Calculated properties

GeSe2 (R-3m, No. 166), on the lattice of HfSe2
functional: rev-vdW-DF2
remark: without LO-TO splitting
highest Γ-point phonon frequency: 248 cm⁻¹

tetradymite-type Bi2Se2Te, -1.5% biaxial strain in the (0001) plane
functional: PET-OMat-S+D3(BJ) (machine-learned potential)
remark: without LO-TO splitting
highest Γ-point phonon frequency: 174 cm⁻¹
expt.: unstrained Bi2Se2Te (rhombohedral tetradymite-type, R-3m): highest zone-centre phonon = 159 cm⁻¹ (300 K, polarised micro-Raman)

Sc2NiSb (Amm2)
functional: PBEsol
remark: without LO-TO splitting
highest Γ-point phonon frequency: 246 cm⁻¹

ZrAg2In (P4mm, No. 99)
functional: PET-OMAD-S (machine-learned potential)
remark: without LO-TO splitting
highest Γ-point phonon frequency: 180 cm⁻¹

W4Cu (I4/m, No. 87)
functional: PET-OMAD-S (machine-learned potential)
remark: without LO-TO splitting
highest Γ-point phonon frequency: 193 cm⁻¹

Sn4CdSe5 (I4/m, No. 87)
functional: PET-OMAD-S (machine-learned potential)
remark: without LO-TO splitting
highest Γ-point phonon frequency: 134 cm⁻¹

PtI2Br2 (P2/m, No. 10)
functional: r²SCAN+D3(BJ)
remark: without LO-TO splitting
highest Γ-point phonon frequency: 220 cm⁻¹

BeHgMg2S4 (R3m, No. 160)
functional: r2SCAN
remark: without LO-TO splitting
highest Γ-point phonon frequency: 598 cm⁻¹

PbSnSe2 (P4/mmm, No. 123), -1.6% biaxial strain in the (001) plane
functional: PBEsol
remark: without LO-TO splitting
highest Γ-point phonon frequency: 105 cm⁻¹

Zr2Ni2Sn (Cmmm, No. 65), +1.5% biaxial strain in the (010) plane, other dimensions held
functional: SevenNet-l3i5 (machine-learned potential)
remark: without LO-TO splitting
highest Γ-point phonon frequency: 222 cm⁻¹

TlVF6 (R-3m, No. 166)
functional: PET-MAD-S 1.6 (machine-learned potential)
remark: without LO-TO splitting
highest Γ-point phonon frequency: 656 cm⁻¹

Sc2FePd (P4/mmm, No. 123)
functional: MACE-MPA-0 (machine-learned potential)
remark: without LO-TO splitting
highest Γ-point phonon frequency: 238 cm⁻¹

ordered Sr0.25Ca0.75S (P4/mmm, No. 123), +1.5% uniaxial strain along [110]
functional: HSE06
remark: without LO-TO splitting
highest Γ-point phonon frequency: 293 cm⁻¹

InScO3 (Imma, No. 74), on the lattice of YScO3
functional: HSE06
remark: without LO-TO splitting
highest Γ-point phonon frequency: 661 cm⁻¹

AgIn3As2S2 (P-4m2), at 3 GPa
functional: LDA
remark: without LO-TO splitting
highest Γ-point phonon frequency: 308 cm⁻¹

ZrAgGa (C2/m)
functional: SevenNet-0 (machine-learned potential)
remark: without LO-TO splitting
highest Γ-point phonon frequency: 238 cm⁻¹

Au3VSe4 (P-43m), +0.75% biaxial strain in the (110) plane
functional: PET-MAD-S 1.6 (machine-learned potential)
remark: without LO-TO splitting
highest Γ-point phonon frequency: 279 cm⁻¹

MgHfBi (P4/nmm, No. 129)
functional: PET-OMat-S (machine-learned potential)
remark: without LO-TO splitting
highest Γ-point phonon frequency: 229 cm⁻¹

wurtzite BeTe, at 2 GPa
functional: PBEsol
remark: without LO-TO splitting
highest Γ-point phonon frequency: 530 cm⁻¹
expt.: BeTe (F-43m): highest zone-centre phonon = 461 cm⁻¹ (film, Raman scattering)

BSi2P (I-42d, No. 122), at 8 GPa
functional: vdW-DF3-opt1
remark: without LO-TO splitting
highest Γ-point phonon frequency: 813 cm⁻¹

ordered SnSe0.5S1.5 (R-3m, No. 166), +2.4% biaxial strain in the (0001) plane
functional: r2SCAN
remark: without LO-TO splitting
highest Γ-point phonon frequency: 307 cm⁻¹

BaNi2Si2N (I4/mmm, No. 139)
functional: vdW-DF3-opt2
remark: without LO-TO splitting
highest Γ-point phonon frequency: 888 cm⁻¹

RuO4 (C2/c, No. 15)
functional: rVV10
remark: without LO-TO splitting
highest Γ-point phonon frequency: 933 cm⁻¹

PtIn2 (Fm-3m, No. 225), +0.75% uniaxial strain along [110]
functional: HSE06
remark: without LO-TO splitting
highest Γ-point phonon frequency: 138 cm⁻¹

ordered In0.25Al0.75N (Amm2, No. 38)
functional: PBEsol
remark: without LO-TO splitting
highest Γ-point phonon frequency: 734 cm⁻¹

PdAuAgIn (I-4m2)
functional: HSE06
remark: without LO-TO splitting
highest Γ-point phonon frequency: 159 cm⁻¹

In4Ga2As3Sb3 (P3m1, No. 156)
functional: PBEsol
remark: without LO-TO splitting
highest Γ-point phonon frequency: 239 cm⁻¹

PdNiIn3 (P3m1, No. 156)
functional: PBEsol
remark: without LO-TO splitting
highest Γ-point phonon frequency: 202 cm⁻¹

ordered HgSe0.75S0.25 (Amm2, No. 38), at 4 GPa
functional: Stillinger-Weber (force field)
remark: without LO-TO splitting
highest Γ-point phonon frequency: 365 cm⁻¹

WAl (P4/nmm, No. 129)
functional: r2SCAN
remark: without LO-TO splitting
highest Γ-point phonon frequency: 375 cm⁻¹

BaO2 (Immm, No. 71)
functional: LDA
remark: without LO-TO splitting
highest Γ-point phonon frequency: 907 cm⁻¹
expt.: BaO2 (I4/mmm): highest zone-centre phonon = 843 cm⁻¹ (powder, Raman)

ordered CsO4I0.5Br0.5 (I-4m2, No. 119)
functional: r²SCAN+D3(BJ)-ATM
remark: without LO-TO splitting
highest Γ-point phonon frequency: 893 cm⁻¹